First-principles data

crystal; symmetry; system; functional; remark; ΔE_f [eV per atom]; lab value
SrInSnH; P3m1; -; r2SCAN meta-GGA; -; -0.5; -
hexagonal CsCdBr3; -; -; HSE06 hybrid DFT; -; -1.5; formation enthalpy -743 kJ/mol (powder, 298.1 K, solution calorimetry)
rhombohedral RbCN; R3m; -; RPA@r2SCAN; -; -0.4; RbCN (Fm-3m): formation enthalpy -117 kJ/mol (298.15 K)
trigonal K2ScInO4; P-3m1; m/n superlattice, m = 1, n = 1; DFT-LDA; -; -2.5; -
monoclinic MoWPt4Pd4; P2/m; m/n superlattice, m = 1, n = 1; WC; doubtful: it includes the strain energy of another functional's geometry; -0.2; -
AgCu2InBi2; P-4m2; -; SCAN; doubtful: it includes the strain energy of another functional's geometry; 0.1; -
orthorhombic IrPtSi2; Pmc21; m/n superlattice, m = 1, n = 1; HSE06 hybrid DFT; -; -0.9; -
γ-TiAl; -; -; PET-OMat-S (machine-learned potential); -; -0.4; formation enthalpy -72.7 kJ/mol